LiScO2 (I41/amd) by r2SCAN meta-GGA → density 3.42 g/cc, ΔE vs. competing phases -79 meV atom⁻¹
zirconium monobromide (R-3m) by DFT (PBE) → ΔEf -1.0 eV atom⁻¹
SrLaCoMnO₆ (Cm) by r2SCAN+U → density 6.32 g/cc, ΔE vs. competing phases 0 meV atom⁻¹
RbMnF₄ (C2/m) by DFT (PBE) → ΔEf -2.6 eV atom⁻¹
Gd3Si5 (P-62m) by DFT (PBE) → G 59 GPa, Young's modulus (Y) 137 GPa
Li₄BaTe₃ (P4/mmm), element: Ba by PBEsol, harmonic → DFT-PBEsol per-axis ⟨u²⟩^(1/2) of Ba at T = 298 K 0.145 angstrom
Cu₂Cl₃ (Imm2) by r2SCAN, from the elastic constants → vL (polycrystal) 2.67 km/s, vt (polycrystal) 1.43 km/s, ΘD (elastic) 163 K
Cs2TlAlH6 (Fm-3m) by DD-r2SCANH with spin-orbit coupling → calculated band gap 2.2 eV
PbSiN2 (Pna21) by r2SCAN meta-GGA → r2SCAN-calculated ε_inf 7.94
ErFe4P2 (P42/mnm) by r2SCAN meta-GGA (remark: 4f moments left out) → magnetization M 1.5 μ_B/atom
Tl₄CdCl₆ (Im-3m) by HSEsol → magnetization M 0.0 μ_B/atom
WB₆ (Pm-3m) by r2SCAN meta-GGA → ΔEf 0.8 eV atom⁻¹
hexagonal Laves phase WBe₂ by r2SCAN meta-GGA → ΔEf -0.3 eV atom⁻¹
BaAg2S2 (I4/mmm) by r2SCAN meta-GGA → mean atomic volume 23 Å^3/atom [experiment: BaAg2S2 (P-3m1): volume 23.97 Å³/atom (diffraction)]
NaCrTc₂O₆ (R3) by r2SCAN+U → calculated band gap 1.5 eV
inverse spinel NFO (Imma), double counting: following, kelvin: 600 by PBEsol+DMFT at 600 K → relative DMFT spectral weight of the magnetic ions at the poorer gap edge (taken as 0 for no gap or a gap set by a wide band) 45 %
LuMgAl (Imma) by DFT (PBE) → ΔEf -0.2 eV atom⁻¹
Sr₅Fe₃O₁₀ (P4/mmm) by r2SCAN meta-GGA → mean atomic volume 14 Å^3/atom
strontium nitride bromide (R-3m) by DFT (PBE) → ΔEf -1.3 eV atom⁻¹
MnReO₄ (P-1) by r2SCAN+U → magnetization M 0.0 μ_B/atom
CeMo2O7 (I4/mmm) by r2SCAN+U → mean atomic volume 13 Å^3/atom
La₂Ni₅H₈ (P321) by DFT (PBEsol) → calculated band gap 0.0 eV
Cs₂AuAs (Cmcm) by r2SCAN+rVV10 → density 6.31 g/cc, ΔE vs. competing phases -48 meV atom⁻¹, atomization energy per atom 2.73 eV atom⁻¹
lithium perrhenate (F-43m) by HSE06 hybrid DFT → calculated minimum direct energy gap 6.15 eV
RbTlF₃ (Fm-3m) by HSE06 hybrid DFT → calculated minimum direct energy gap 3.59 eV
Cs₅CoCl₄F₄ (Cmmm) by r2SCAN meta-GGA → ΔEf -2.3 eV atom⁻¹
C16 Zr₂Ni by DFT (PBE) → ΔEf -0.3 eV atom⁻¹ [experiment: formation enthalpy -93.61 kJ/mol, or -0.3234 eV/atom (298 K, direct synthesis calorimetry)]
YRh₂P₂ (I4/mmm) by r2SCAN meta-GGA → density 7.67 g/cc, ΔE vs. competing phases 69 meV atom⁻¹, atomization energy per atom 5.54 eV atom⁻¹, DOS(EF) 0.43 per eV per atom
Lu₂Bi₂O₅Br₂ (P-4m2) by r2SCANh → calculated minimum direct energy gap 3.38 eV, density 8.19 g/cc, ΔE vs. competing phases 133 meV atom⁻¹
Cs2CoO3 (C2/m), transition: Néel by r2SCAN+U fit to orders, mean field → Néel temperature in the mean-field approximation from a fit to the energies of magnetic configurations 1139 K
BaAg₂As₂ (I4/mmm) by r2SCAN meta-GGA → bulk modulus B 64 GPa
GdNiZnGa₃ (Pmma) by r2SCAN+rVV10 → bulk modulus B 103 GPa